rhombohedral CaCu3 (01-12) [R-3m, no. 166] / r2SCAN / vacuum work function: 3.27 eV
triclinic Ba16Hf8S35 [P1, no. 1] / r2SCAN+rVV10 / atomic volume: 26.9 Å³ per atom
monoclinic Nb5S6F6 [C2/c, no. 15] / r2SCAN+rVV10 / formation energy: -2.10 eV atom⁻¹
tetragonal tellurium trioxide [P4_2/nmc, no. 137] / r2SCAN / atomic volume: 11.9 Å³ per atom [experimental value: TeO3 (R-3c): volume = 11.35 Å³/atom (diffraction)]
orthorhombic ZnPd3F8 (021) [Cmmm, no. 65] / r2SCAN+rVV10 (remark: may be polar) / surface formation energy: 0.93 J/m²
Zn2Ti3O8 [P4332] / HSE06 / calculated Eg^dir: 4.42 eV
hexagonal VNi5Ge3 (10-10) [P6_3/mcm, no. 193], slab: large / RPBE / H adsorption energy (RPBE): -0.42 eV / S adsorption energy (RPBE): -1.12 eV / hydrogen adsorption energy minus sulfur adsorption energy calculated with the RPBE functional: 0.70 eV
orthorhombic CsYCdSe3 (010) [Cmcm, no. 63] / r2SCAN+rVV10 / surface formation energy: 0.38 J/m²